- GaScY₆N₈ (#12): PET-OMat-S (machine-learned potential) bulk modulus B0 157 GPa
- cristobalite-type BPO4 (I-4): MACE-MPA-0 (machine-learned potential) bulk modulus B0 56 GPa [experimental value: bulk modulus = 56 GPa (powder, high-pressure X-ray diffraction)]
- InLaAs (#109): PET-OMat-S (machine-learned potential) bulk modulus B0 43 GPa
- CoFe₂CrTi₄ (#160): SevenNet-0 (machine-learned potential) bulk modulus B0 201 GPa
- PbSi₅N₈ (#6): GFN1-xTB (tight binding) bulk modulus B0 145 GPa
- Zn₄S₂SeTe (#25): Stillinger-Weber (force field) bulk modulus B0 87 GPa
- AlLa₃ (#221): PBEsol bulk modulus B0 44 GPa
- ZrVF6 (I4/mmm): PBEsol bulk modulus B0 88 GPa
- Ga₂PSb (#115), fixed Ga₂AsSb cell: optB88-vdW bulk modulus B0 41 GPa
- cubic BaTiO3 (Pm-3m): rigid-ion Morse (force field) bulk modulus B0 163 GPa [experimental value: bulk modulus = 200 GPa (cubic perovskite)]
- Cu3Au5 (I4/mmm): EAM (force field) bulk modulus B0 213 GPa
- AlGa₄As₅ (#44): GFN1-xTB (tight binding) bulk modulus B0 54 GPa
- LaPtSb (P-6m2): r2SCAN bulk modulus B0 96 GPa
- GaPdCo₆N₂ (#123): MACE-MPA-0 (machine-learned potential) bulk modulus B0 222 GPa
- Al2AsSb (F-43m): MACE-MPA-0 (machine-learned potential) bulk modulus B0 61 GPa
- Al₃GaSb₂As₂ (#38): r2SCAN+D3(BJ) bulk modulus B0 66 GPa
- CrTi₂N₃ (#71): SevenNet-l3i5 (machine-learned potential) bulk modulus B0 240 GPa
- L12 PdFe₃: MACE-MPA-0 (machine-learned potential) bulk modulus B0 139 GPa
- NbTaC₂ (#174): SevenNet-0 (machine-learned potential) bulk modulus B0 297 GPa
- Al₂PAs (#8): GFN1-xTB (tight binding) bulk modulus B0 69 GPa
- Al3P2As (P3m1): PBE bulk modulus B0 77 GPa
- AlSc₃N₄ (#166): PET-OMat-S (machine-learned potential) bulk modulus B0 202 GPa
- Na₂SbNbO₆ (#123): MACE-MPA-0 (machine-learned potential) bulk modulus B0 165 GPa
- ScMg₄Ca (#216): MACE-MPA-0 (machine-learned potential) bulk modulus B0 36 GPa